Simulation summary

According to HSEsol, Ca3SiO (Imma) has a calculated maximum bandgap in the neighbourhood of the Fermi energy of 0.534 eV and a calculated electronic gap between occupied and empty levels of 0.534 eV. In the lab, it shows a band gap of 0.87 eV (powder, diffuse reflectance). According to GGA-PBEsol, an arsenic-on-silicon substitution (AsSi) (next to 6 Si) in GeSi7 (No. 166) (1 out of 28) has a DOS near E_F (about ±0.4 eV) of 0.450 states/eV per atom. At the HSE06 hybrid DFT level, Ca3N2(11-20) surface (No. 164) (7.7 Å thick layer) shows a VBM depth below vacuum of 3.13 eV. At the GGA-PBEsol level, a sulfur-on-nitrogen substitution (SN) (site 2 of 2) in cubic Zn3N2 (1 out of 16) (remark: doubtful) shows a ΔE_sub of -0.26 eV. At the HSE06 hybrid DFT level, a chromium-on-vanadium substitution (Cr_{V}) (next to 4 Ti and 4 V) in TiV2Ir (No. 216) (1 out of 16) shows a DOS near E_F (about ±0.4 eV) of 0.630 states/eV per atom. According to HSE06 hybrid DFT, N substituting for O in La9Al3O2 (P-3m1) (1 in 4) has a DOS near E_F (about ±0.4 eV) of 0.623 states/eV per atom. At the r2SCAN meta-GGA level, MgNiF5 (No. 15) (remark: not the ground state) shows a highest spin magnetic moment among all atomic sites of 0.891 Bohr magnetons. At the r2SCAN meta-GGA level, Zn substituting for Si in VSi2 (P3212) (1 in 18) shows a lattice parameter a of 4.544 Å, a length of lattice vector c of 6.339 Å, a doped-site bond distance d_avg, averaged over the 10 nearest neighbours of 2.585 Å and a per-atom volume change ΔV/V_0 of 0.811 %. At the WC level, Mg3V2O8 (No. 64) (remark: doubtful: it includes the strain energy of another functional's geometry) shows a formation energy from the elements of -2.73 eV atom⁻¹. According to GGA-PBEsol, SrTaIr (No. 129) has a lowest optical-branch frequency at the BZ center (negative for an imaginary mode) of 78.58 cm^-1. At the WC level, Au2Ag3Zn6(001) surface (No. 12) (10.0 Å thick layer) (remark: doubtful) shows a DOS near E_F (about ±0.2 eV) of 0.296 states/eV per atom. According to GGA-PBEsol, a (10-10) film of AuPd2InSn2 (about 12 Å thick (on the ordered crystal's own axes), with Cu for the outermost Sn) has an electron work function of 4.64 eV. At the DFT-LDA level, Ti2CuAl3(10-10) surface (No. 194) (13.3 Å thick layer) shows a total magnetic moment per atom of 0.00 Bohr magnetons per atom. At the v2-sregTM level, a neutral hydrogen interstitial defect (H_{i}) in Au3In2Sb (No. 12) (36 atoms per supercell) (remark: doubtful) shows a DOS near E_F (about ±0.4 eV) of 0.372 states/eV per atom. At the SevenNet-l3i5 (machine-learned potential) level, a neutral N interstitial in Mg4Ga2N (I41/amd) (28-atom cell, from the pure elements) shows an E_f of -0.85 eV. At the HSE06 hybrid DFT level, Fe2CoNiGe8 (Immm) shows a calculated band gap of 0.00 eV. According to r2SCAN meta-GGA, YCu4 (I4/mmm) has an average volume per atom of 15.3 Å³/atom. According to HSE06 hybrid DFT, the neutral copper vacancy (VCu) in Sc2CuGa2 (No. 12) (30 atoms per supercell) has a DOS near E_F (about ±0.4 eV) of 0.471 states/eV per atom. At the HSE06 hybrid DFT level, Cs2MoOCl5(100) surface (No. 107) (10.7 Å thick layer) shows an E_surf of 0.09 J/m². According to HSE06 hybrid DFT, Os2B3 (No. 194) has a DOS near E_F (about ±0.2 eV) of 0.121 states/eV per atom. At the r2SCAN meta-GGA level, a neutral hydrogen interstitial defect (H_{i}) in Sc2PdGa3 (No. 194) (36 atoms per supercell) shows a max. displacement of host atoms of 0.120 Å. At the SCAN+rVV10 level, neutral scandium on the silver site (ScAg) in ScPtAg (No. 129) (24 atoms per supercell) shows a DOS near E_F (about ±0.4 eV) of 0.522 states/eV per atom. At the r2SCAN meta-GGA level, Ta substituting for Nb (site 1 of 3) in Zr3Nb3C2N4 (P4mm) (1 in 12) shows a ΔE_sub of 0.11 eV. At the GGA-PBEsol level, Au substituting for Hg in TlHgAsS3 (Cmce) (1 in 4) (remark: doubtful) shows a total spin magnetic moment of the cell of 0.094 Bohr magnetons and a highest spin magnetic moment among all atomic sites of 0.023 Bohr magnetons. At the GGA-PBEsol level, an iron-on-niobium substitution (FeNb) in NbCo2 (No. 227) (1 out of 8) shows a DOS near E_F (about ±0.4 eV) of 1.476 states/eV per atom, an electron spin polarization in an energy window around E_F of -13.85 % and a highest spin magnetic moment among all atomic sites of 2.307 Bohr magnetons. At the HSE06 hybrid DFT level, TiIr2(100) surface (No. 65) (7.7 Å thick layer) shows a DOS near E_F (about ±0.2 eV) of 0.530 states/eV per atom. At the r2SCAN meta-GGA level, a vanadium-on-tellurium substitution (3-fold site) in Ga2Te5 (No. 87) (1 out of 20) (remark: doubtful: the cell isn't fully relaxed) shows a total spin magnetic moment of the cell of 3 Bohr magnetons and a highest spin magnetic moment among all atomic sites of 2.478 Bohr magnetons. According to Stillinger-Weber (force field), CdZn4Se2Te3 (No. 160) has a bulk modulus B_0 of 61 GPa. According to r2SCAN meta-GGA, the neutral barium vacancy (VBa) in BaPt2As2 (No. 139) (30 atoms per supercell) has an average outward movement of the atoms coordinating the defect site of -0.065 Å and a max. displacement of host atoms of 0.246 Å. According to GAM, Zr5CN4(010) surface (No. 71) (9.1 Å thick layer) has a DOS near E_F (about ±0.2 eV) of 0.326 states/eV per atom. According to r2SCAN+SOC, Pb substituting for Sn in Sc2Pd2Sn (P4/mbm) (1 in 6) has a DOS near E_F (about ±0.4 eV) of 0.542 states/eV per atom. According to vdW-DF-cx, Sb substituting for Po in Pb2Bi2S3Po2 (P-3m1) (1 in 8) has a calculated maximum bandgap in the neighbourhood of the Fermi energy of 0.340 eV and a calculated electronic gap between occupied and empty levels of 0.000 eV.